DFT results

When rhombohedral barium strontium manganese oxide Ba2SrMn2O8 (R-3m) ((0001)-plane biaxial strain: +0.75%) is calculated with HSE06, the net magnetic moment μ is 0.31 μB/atom.
We ran evGW@r2SCAN on Rb2YScSe4 (P2/m) (-1.2% uniaxial strain along [001]) and found that its calculated min. direct gap is 3.844 eV.
We ran DD-PBE0 on monoclinic Cu4SnSiS6 (Cm) and found that its calculated min. direct gap is 1.223 eV. Experimentally, Cu2Sn0.5Si0.5S3 (alloy, Cc) has a band gap of 1.4 eV.
We ran HSE06 on cubic intermetallic Ir2CuGa (Fm-3m) and found that its mean density of states in a window of roughly ±0.2 eV centred on E_F is 0.482 states/eV per atom, its mean carrier speed at the Fermi energy is 7.360 10⁵ m/s, its G_H is 107.3 GPa, its Young's modulus (Voigt–Reuss–Hill average) is 281.8 GPa, its elastic stiffness c11 is 350.9 GPa and its elastic stiffness c12 is 202.1 GPa.